Computed values

- BiCuSeO (P4/nmm), (001) biaxial strain, ε = -0.75%: HSE06 calculated smallest direct gap 1.528 eV
- stannite-type copper cadmium tin selenide, uniaxial strain ε = +3% along [001]: PET-MAD-S 1.6 (machine-learned potential) volume 25 Å³/atom; vs experiment: unstrained Cu2CdSnSe4 (I-42m): volume = 24.26 Å³/atom (diffraction)
- Nb₄VGe (Amm2): r²SCAN energy of formation -0.2 eV/atom
- SrMg2In2 (I4/mmm): r²SCAN energy of formation -0.3 eV/atom
- laitakarite (Bi₄Se₃) (R3̄m), (0001) biaxial strain, ε = +2%: HSE06+D3(BJ) calculated band gap 0.0 eV
- RuCuGaAl (F4̄3m): HSE06 elastic constant C44 99.93 GPa, Poisson's ratio (Hill average) 0.396
- W₃P₂N (R32): r²SCAN energy of formation -0.1 eV/atom
- MnCr₂SnO₆ (R3): TASK net moment 0.1 μB/atom
- GeAs₂ (germanium diarsenide) (Pa3̄): MS-PBEl volume 21 Å³/atom
- W2Mo2Si7Ge (I4mm), at 1.5 GPa: r²SCAN lowest optical phonon at the zone centre (negative if imaginary) 156.6 cm⁻¹
- GeBiTe2Se (C2): Hartree-Fock+SOC (remark: doubtful: it includes the strain energy of another functional's geometry) energy of mixing from GeBiTe3 and GeBiSe3 in the P-31m structure 4.356 meV/atom
- RbLaIn₂Br₆ (R3): MACE-MPA-0 (machine-learned potential) energy of formation -1.6 eV/atom